Q: What does PET-OMat-S (machine-learned potential) give for SrAuAs (P63/mmc) (-1.5% biaxial strain in the (10-10) plane)?
A: The lowest optical phonon frequency at Γ (imaginary shown as negative) is 48.57 cm^-1.

Q: What does r²SCAN give for ScBiAl₂O₆ (#146)?
A: The theoretical Eg (direct) is 3.534 eV.

Q: What does SevenNet-l3i5 (machine-learned potential) give for Nb₃N₅ (#63)?
A: The ΔEf is -0.8 eV per atom.

Task: estimate the r²SCAN result for Mg₂SiO₄ (#139).
Answer: theoretical Eg (direct) 5.157 eV
In the lab, Mg2SiO4 (forsterite, Pnma) shows a band gap of 8.7 eV (300 K, normal-incidence specular reflectance).

Q: What does GGA-PBEsol give for cubic La₂O₃ (#206) (+0.8% biaxial strain in the (111) plane)?
A: The volume is 18 Å3/atom.
Experiment gives unstrained La2O3 (Ia-3) a volume of 18.62 Å³/atom (diffraction).

Task: estimate the PBE+U result for Ho₂CoPtO₆ (#14).
Answer: ΔEf -2.6 eV per atom

Q: What does HSE give for Na₄MgTe₂Cl₂ (#139) (-2.25% uniaxial strain along [110]) (remark: doubtful: the step to a band edge, which was taken from another method's bands, may not hold here)?
A: The theoretical Eg (direct) is 1.909 eV.

Task: estimate the rigid-ion Morse (force field) result for Mg₂GeSiO₆ (#146).
Answer: bulk modulus K 194 GPa

Task: estimate the MACE-MPA-0 (machine-learned potential) result for hydrophilite (CaCl₂) (+2% biaxial strain in the (100) plane).
Answer: volume 30 Å3/atom
Experiment gives unstrained CaCl2 (Pnnm) a volume of 28.09 Å³/atom (diffraction).

Task: estimate the DFT-LDA result for In2TeSe (P-6m2) (remark: doubtful: it includes the strain energy of another functional's geometry).
Answer: ΔEf -0.3 eV per atom

Task: estimate the GGA-PBEsol result for TiSiO₄ (#65) (remark: without LO-TO splitting).
Answer: maximum zone-center phonon frequency (no LO-TO splitting) 849 cm^-1

Task: estimate the GGA-PBEsol result for BaSrHf₂O₆ (#123) (-0.75% biaxial strain in the (001) plane).
Answer: lattice strain Δd/d0 of the (001) planes 0.339 %

Task: estimate the MACE-MPA-0 (machine-learned potential) result for MgIr₂Al (#225).
Answer: volume 14 Å3/atom

Q: What does GGA-PBE give for body-centered cubic Ag (remark: doubtful)?
A: The electronic DOS in a window of about ±0.2 eV centered on the Fermi energy is 0.288 states/eV per atom.

Q: What does PET-OMat-S (machine-learned potential) give for γ-NaFeO₂ (started as P212121) (remark: not the ground state)?
A: The volume is 15 Å3/atom.
In experiments on NaFeO2 (Pna21), the volume is 13.60 Å³/atom (diffraction).

Q: What does SevenNet-0 (machine-learned potential) give for BaZnPF (#129)?
A: The volume is 21 Å3/atom.
Measurements on it find a volume of 20.42 Å³/atom (293 K, diffraction).

Task: estimate the r²SCAN result for Hf₃CN₂ (#12).
Answer: lattice parameter a 16.72 Å, unit-cell parameter b 3.222 Å, unit-cell parameter c 5.587 Å, ρ_calc 13.47 g/cm3 and mean nearest-neighbour (NN) spacing 2.257 Å

Task: estimate the r²SCAN result for GeSi3C3Sn (Cm) (+1% biaxial strain in the (100) plane).
Answer: lattice parameter a 11.05 Å, unit-cell parameter b 3.397 Å, unit-cell parameter c 6.080 Å, ρ_calc 4.599 g/cm3, mean nearest-neighbour (NN) spacing 1.989 Å and smallest first-neighbour distance of germanium 2.283 Å

Task: estimate the rev-vdW-DF2 result for PHF₂ (#19) (-2.25% biaxial strain in the (001) plane).
Answer: theoretical bandgap energy 3.2 eV

Q: What does r²SCAN give for ZnGeN₂ (#187) (on the lattice of ZnSiN2)?
A: The D(EF) is 0.252 states/eV per atom.

Task: estimate the vdW-DF-cx result for corundum-type Ti₂O₃.
Answer: electronic DOS in a window of about ±0.2 eV centered on the Fermi energy 0.550 states/eV per atom

Q: What does GGA-PBE give for HfZr₂NbO₈ (#115) (-1.5% biaxial strain in the (001) plane)?
A: The lattice strain Δd/d0 of the (001) planes is 0.783 %.

Task: estimate the GGA-PBEsol result for Ag₂HCl (#166).
Answer: ρ_calc 7.191 g/cm3, mean nearest-neighbour (NN) spacing 2.330 Å, lattice parameter a 3.360 Å, unit-cell parameter c 17.87 Å and average of the 6 shortest interatomic distances from the Ag site 2.476 Å

Task: estimate the DFT-LDA result for corundum V₂O₃ (+3% shear strain between [0001] and [1-100]).
Answer: largest local magnetic moment (spin contribution) 0.974 Bohr magnetons
As measured, unstrained V2O3 (R-3c) has an ordered moment of 1.2 μB (for V).

Q: What does GLLB-SC give for cubic BaTiO₃ (#221) (-2% uniaxial strain along [001]) (remark: doubtful)?
A: The hole eff. mass (directional harmonic avg.) is 0.726 m_0.

Q: What does rigid-ion Morse (force field) give for Sr₂CaTi₃O₉ (#123) (at 1.5 GPa)?
A: The volume is 12 Å3/atom.

Task: estimate the PBE+SOC result for Cd₆S₃Se₂Te (#8) (remark: doubtful: it includes the strain energy of another functional's geometry).
Answer: ΔEf -0.6 eV per atom

Task: estimate the GGA-PBEsol result for Nb2O2F3 (C2/c) (+1% biaxial strain in the (001) plane) (remark: doubtful).
Answer: electronic DOS in a window of about ±0.4 eV centered on the Fermi energy 0.400 states/eV per atom

Task: estimate the PET-OMat-S (machine-learned potential) result for VAl₃O₆ (#146).
Answer: lowest optical phonon frequency at Γ (imaginary shown as negative) 254.1 cm^-1

Task: estimate the r²SCAN result for Nb₂VN₃ (#164) (at 3 GPa).
Answer: theoretical bandgap energy 0.0 eV

Task: estimate the GGA-PBE result for FeSi (#191).
Answer: ΔEf -0.3 eV per atom
Experimentally, FeSi (FeSi type, P213) has a formation enthalpy of -19.2 kcal/mol.

Q: What does GGA-PBEsol give for MnFeB₂ (#11)?
A: The electronic DOS in a window of about ±0.2 eV centered on the Fermi energy is 0.519 states/eV per atom, the spin polarisation of the electronic states near the Fermi level is -52.93 % and the largest local magnetic moment (spin contribution) is 1.679 Bohr magnetons.